{"compound": "zircon-type thorium germanate", "experimental value": "refractive index = 1.954 (at 589 nm, along c, polarizing microscope)", "method": "r²SCAN with independent particles and HSE06's gap, at 589 nm", "refractive index at 589 nm": 1.89}